Simulation summary

## trigonal ordered W0.5Mo0.5N [No. 164], (10-10)-plane biaxial strain: +2%
revPBE results
density of states within about 0.2 eV of the Fermi level: 0.469 states/eV per atom
mean Fermi velocity: 7.020 10⁵ m/s

## tetragonal Hf2ZrNbO8 [No. 115], uniaxially strained by +1.5% along [110], zero transverse strain
GGA-PBE results
energy relative to the unstrained cell: 3.169 meV/atom
uniaxial stress, positive in tension: 6.401 GPa

## trigonal ordered Mg0.5Zn0.5Se [No. 156], [11-20] axis strained uniaxially by +0.75%
RPBE+D3 results
mean electron effective mass: 0.14 electron masses

## AlBN2 [P-6m2], at 4.5 GPa
PET-MAD-S 1.6+D3(BJ) (machine-learned potential) results
lowest optical phonon at the zone centre (negative if imaginary): -309.2 cm⁻¹

## rhombohedral iron(III) fluoride, +3.38% shear, axes [11-20] and [1-100]
GGA-PBEsol results
remark: doubtful
hole mass (harmonic mean over directions): 1.339 m_e

## GeSnO4 [Cmmm]
rigid-ion Morse (force field) results
lowest optical phonon at the zone centre (negative if imaginary): 166.4 cm⁻¹

## tetragonal ordered Ga0.5Al0.5Sb [No. 115]
r2SCAN+rVV10 results
shear modulus (Hill average): 33.38 GPa
Young's modulus (Hill average): 83.69 GPa
elastic constant C11: 107.1 GPa
elastic constant C12: 21.75 GPa
elastic constant C13: 41.08 GPa

## monoclinic SrLaNi3O7 [No. 8]
r²SCAN results
largest spin moment on one atom: 1.840 μB

## monoclinic ordered NiGe0.5Si0.5 [No. 4], (001)-plane biaxial strain: +1%
r²SCAN results
volume: 12.0 Å³ per atom

## CsCl-type AuTi
GGA-PBEsol results
density of states within about 0.2 eV of the Fermi level: 1.379 states/eV per atom
mean Fermi velocity: 2.698 10⁵ m/s
spin polarisation near the Fermi level: 24.12 %
largest spin moment on one atom: 0.458 μB
experiment: AuTi (orthorhombic Pmma): ordered moment 0.15 μB (for Ti, neutron diffraction)

## LiBO2 [P21/c], -2.25% uniaxial strain along [001]
revTPSS results
volume: 9.0 Å³ per atom
experiment: unstrained LiBO2 (P21/c): volume 9.26 Å³/atom (diffraction)

## monoclinic NiPd [No. 12]
GGA-PBE results
volume: 13.3 Å³ per atom